Computed values

Ta$_{2}$Nb$_{3}$TiC$_{6}$ (space group Pm) / PET-OMat-S (machine-learned potential) / shear modulus (Hill average): 169.2 GPa / Young's modulus (Hill average): 425.4 GPa / Poisson's ratio (Hill average): 0.257 / longitudinal speed of sound in a polycrystal: 7.411 km/s / transverse speed of sound in a polycrystal: 4.239 km/s / elastic Debye temperature: 627.2 K
Fe$_{3}$Si (space group Fm-3m) / PBE / elastic Debye temperature: 537.8 K [experimental value: Debye temperature 435 K]
ScAlN$_{2}$ (space group R-3m), +3% uniaxial strain along [11-20], other dimensions held / PET-OMat-S (machine-learned potential) / energy relative to the unstrained cell: 11.45 meV/atom / uniaxial stress, positive in tension: 11.89 GPa
TiNbN$_{2}$ (space group P4/mmm) / LDA / density of states within about 0.2 eV of the Fermi level: 0.452 states/eV per atom / energy relative to the C2/m structure: 9.85 meV/atom
Pb$_{2}$HfTiO$_{6}$ (space group P4mm), +1% biaxial strain in the (001) plane / PBEsol / strain normal to the (001) plane: -1.107 %
graphite (C) (space group P6$_{3}$/mmc), +2% biaxial strain in the (0001) plane / LDA / volume: 8.9 Å³ per atom [experimental value: unstrained C (P63/mmc): volume 8.82 Å³/atom (diffraction)]
PdPt$_{3}$Te$_{4}$ (space group Cm), +2% biaxial strain in the (010) plane / PBE+D3(BJ) / volume: 22.7 Å³ per atom
Nb$_{6}$InSn (space group Pm-3) / MACE-MPA-0 (machine-learned potential) (remark: without LO-TO splitting) / top optical phonon: 120 cm⁻¹
Nb$_{3}$ZrO$_{8}$ (space group I-42m), +1.5% biaxial strain in the (110) plane / MACE-MPA-0 (machine-learned potential) (remark: doubtful: the cells may differ in a second way, such as a distortion that only some of them made, so their differences needn't come from the stated change) / energy relative to the unstrained cell: -6.188 meV/atom / mean in-plane stress, positive in tension: -2.118 GPa
GaAlNAs (space group P3m1), on the lattice of GaAlNP / r2SCAN / density of states within about 0.2 eV of the Fermi level: 0.113 states/eV per atom
Cu$_{2}$V$_{2}$O$_{7}$ (space group C2/m) / PET-OMat-S (machine-learned potential) (remark: without LO-TO splitting) / top optical phonon: 881 cm⁻¹
Ti$_{2}$Ru$_{3}$RhAl$_{2}$ (space group P4/mmm), +2% biaxial strain in the (001) plane / SCAN / computed band gap: 0.00 eV
HfTiO$_{4}$ (space group Pmn2$_{1}$), +3% uniaxial strain along [010], other dimensions held / PBEsol / mean distance to the nearest neighbour: 1.904 Å / shortest distance from Hf to its first shell of neighbours: 1.974 Å / longest distance from Hf to its first shell of neighbours: 2.090 Å
TiRhCoAl (space group P4mm) / MACE-MPA-0 (machine-learned potential) (remark: without LO-TO splitting) / top optical phonon: 352 cm⁻¹
WTe$_{2}$, two-dimensional structure, -0.8% uniaxial strain in its plane, at right angles to a shortest lattice vector / PBEsol / computed smallest direct gap: 1.266 eV
Sr$_{2}$HfSnO$_{6}$ (space group Fm-3m) / PBEsol / volume: 13.6 Å³ per atom
delta-Ni$_{2}$Al$_{3}$ / EAM (force field) (remark: without LO-TO splitting) / top optical phonon: 315 cm⁻¹
CoAgZn$_{2}$ (space group P4/mmm), +1% biaxial strain in the (001) plane / PBE / lowest optical phonon at the zone centre (negative if imaginary): 94.03 cm⁻¹
MgZnBr$_{4}$ (space group P2/m) / MACE-MPA-0+D3(BJ) (machine-learned potential) / bulk modulus: 24 GPa
PtSi (space group P6$_{3}$mc) / AM05 / density of states within about 0.2 eV of the Fermi level: 0.318 states/eV per atom / mean Fermi velocity: 9.355 10⁵ m/s / energy relative to the Pnma structure: 405.9 meV/atom
zinc blende CdS (space group F-43m), +1.5% uniaxial strain along [111] / PBE / energy relative to the unstrained cell: 1.122 meV/atom / uniaxial stress, positive in tension: 1.031 GPa
Ag$_{3}$Cu$_{2}$NiSn$_{2}$ (space group Pmm2) / PET-OMat-S (machine-learned potential) / shear modulus (Hill average): 24.76 GPa / Young's modulus (Hill average): 68.05 GPa / Poisson's ratio (Hill average): 0.374 / longitudinal speed of sound in a polycrystal: 3.642 km/s / transverse speed of sound in a polycrystal: 1.634 km/s / elastic Debye temperature: 214.6 K
TiO$_{2}$(B), +1.5% biaxial strain in the (100) plane / PBEsol / lattice constant a: 12.04 Å / lattice constant b: 3.790 Å / lattice constant c: 6.635 Å / density: 3.678 g/cm³ / mean distance to the nearest neighbour: 1.861 Å / shortest distance from Ti to its first shell of neighbours: 1.774 Å [experimental value: TiO2 (C2/m): a = 12.179, b = 3.741, c = 6.525 Å (powder, diffraction, on the paper's own axes); unstrained TiO2 (TiO2(B), monoclinic, C2/m): density 3.73 g/cm³]
Ba$_{2}$RuNbO$_{6}$ (space group Fm-3m) / revPBE / net moment: 0.10 μB per atom
HfSSe (space group P3m1), -1.5% uniaxial strain along [1-100] / PET-OMAD-S+D3(BJ) (machine-learned potential) / lowest optical phonon at the zone centre (negative if imaginary): 114.3 cm⁻¹
WMoN$_{2}$ (space group Cc), -3% biaxial strain in the (001) plane / r2SCAN / density of states within about 0.4 eV of the Fermi level: 0.387 states/eV per atom / mean in-plane stress, positive in tension: -18.04 GPa
Nb6AlAs (space group Pm-3) / PBEsol / lattice constant a: 5.110 Å / density: 8.205 g/cm³ / mean distance to the nearest neighbour: 2.620 Å
kalsilite (KAlSiO$_{4}$) (space group P6$_{3}$), -1% biaxial strain in the (0001) plane / PBEsol / static permittivity: 6.3
GeSc$_{2}$Se$_{2}$Te$_{2}$ (space group Pmm2) / SevenNet-0 (machine-learned potential) / volume: 26.8 Å³ per atom
Mg$_{2}$CdZn$_{5}$Se$_{8}$ (space group R3m), -3% biaxial strain in the (0001) plane / PBEsol / hole mass (harmonic mean over directions): 0.419 m_e / energy relative to the unstrained cell: 14.09 meV/atom / mean in-plane stress, positive in tension: -3.149 GPa
Zn$_{6}$S$_{3}$SeTe$_{2}$ (space group P3m1), +1.6% biaxial strain in the (0001) plane, other dimensions held / PBE / mean electron mass: 0.13 electron masses
Si$_{2}$GeSn (space group P-4m2), +1% biaxial strain in the (001) plane / PBEsol (remark: doubtful: the gap is so narrow that the bands may be crossed or inverted) / computed smallest direct gap: 0.138 eV